Calculated properties

formula & symmetry & case & lab value & theory & remark & highest zone-center phonon [cm⁻¹] \\
\hline
KInClBr & No. 99 & - & - & DFT-PBEsol & without LO-TO splitting & 138 \\
SrAu$_5$ & No. 191 & - & - & DFT-r2SCAN & without LO-TO splitting & 174 \\
MoReS$_4$ & - & sheet & - & DFT-PBE & without LO-TO splitting & 411 \\
PbSrHfZrO$_6$ & No. 216 & - & - & SevenNet-0 (machine-learned potential) & without LO-TO splitting & 820 \\
hexagonal close-packed Ni & - & under biaxial strain of -1.5% in the (0001) plane & - & PET-OMat-S (machine-learned potential) & without LO-TO splitting & 292 \\
Hg$_2$SnSe$_2$Te & No. 44 & - & - & PET-MAD-S 1.6 (machine-learned potential) & without LO-TO splitting & 145 \\
ordered AlP$_{0.8}$As$_{0.2}$ & No. 160 & - & - & PET-MAD-S 1.6+D3(BJ) (machine-learned potential) & without LO-TO splitting & 486 \\
In$_3$Ga$_2$AlSb$_6$ & No. 5 & - & - & PET-OMat-S (machine-learned potential) & without LO-TO splitting & 277 \\
Pr$_3$CdC & No. 221 & - & - & SevenNet-l3i5 (machine-learned potential) & without LO-TO splitting & 182 \\
B$_3$Al$_2$P$_5$ & No. 5 & - & - & DFT-PBE & without LO-TO splitting & 693 \\
SrPtAs & P63/mmc & - & - & PET-OMat-S (machine-learned potential) & without LO-TO splitting & 202 \\
double perovskite Ba$_2$CaTeO$_6$ & - & - & highest zone-centre phonon 748 cm⁻¹ (powder, Raman) & DFT-PBE & without LO-TO splitting & 703 \\
SiC & No. 156 & +2.4% biaxial strain in (10-10), no Poisson relaxation & unstrained SiC (3C (zinc blende), F-43m): highest zone-centre phonon 797.5 cm⁻¹ (292 K, FTIR reflectance) & DFT-PBEsol & without LO-TO splitting & 870 \\
CdCuGa$_4$O$_8$ & No. 216 & - & - & MACE-MPA-0 (machine-learned potential) & without LO-TO splitting & 688 \\
Ni3Au2CuSn6 & P-3m1 & - & - & PET-OMat-S (machine-learned potential) & without LO-TO splitting & 242 \\
Mn$_2$YO$_4$ & C2/c, no. 15 & - & - & SevenNet-0 (machine-learned potential) & not the ground state; without LO-TO splitting & 551 \\
MgAl$_2$ & No. 227 & under biaxial strain of -0.75% in the (001) plane & - & DFT-PBE & without LO-TO splitting & 440 \\
ZrCr3N4 & R-3m & - & - & SevenNet-l3i5 (machine-learned potential) & without LO-TO splitting & 629 \\
rhombohedral Sb & R-3m & +2.4% biaxial strain in the (0001) plane & unstrained Sb (A7 (Sb-I), R-3m): highest zone-centre phonon 149.8 cm⁻¹ (300 K, Raman spectroscopy) & DFT-PBE & without LO-TO splitting & 135 \\
BiSbSe$_2$Te & No. 160 & - & highest zone-centre phonon 186.6 cm⁻¹ (5 K, polarised Raman scattering) & PET-OMat-S+D3(BJ) (machine-learned potential) & without LO-TO splitting & 182 \\
CaMgFeH$_6$ & No. 216 & - & - & DFT-PBE & without LO-TO splitting & 1796 \\
Zr$_2$CN & No. 123 & [001] axis strained uniaxially by -1.5% & - & DFT-PBE & without LO-TO splitting & 540 \\
Ca$_2$AuAs & No. 225 & +3% biaxial strain in (110), no Poisson relaxation & - & DFT-PBEsol & without LO-TO splitting & 185 \\
B$_2$AsSb & No. 115 & under biaxial strain of +2% in the (001) plane & - & MACE-MPA-0+D3(BJ) (machine-learned potential) & without LO-TO splitting & 495 \\
HfSSe & No. 156 & - & - & rev-vdW-DF2 & without LO-TO splitting & 301 \\
In$_3$Al$_3$PAs$_5$ & No. 156 & - & - & PET-OMat-S (machine-learned potential) & without LO-TO splitting & 415 \\
CuPt-ordered In2PAs & R3m & - & - & DFT-PBE & without LO-TO splitting & 289 \\
1T-HfSe$_2$ & - & under biaxial strain of -0.75% in the (0001) plane & - & PBE+D3(BJ) & without LO-TO splitting & 224 \\
CdZnSe2 & P3m1 & -0.5% biaxial strain in the (0001) plane & - & PET-MAD-S 1.6 (machine-learned potential) & without LO-TO splitting & 209 \\
GeSe2 & I-42d & +1.5% uniaxial strain along [001] & - & PET-OMat-S (machine-learned potential) & without LO-TO splitting & 279 \\
AlBNP & No. 156 & - & - & DFT (LDA) & without LO-TO splitting & 895 \\
AlBN2 & P-6m2 & at 3 GPa & - & PBE+D3(BJ) & without LO-TO splitting & 1250 \\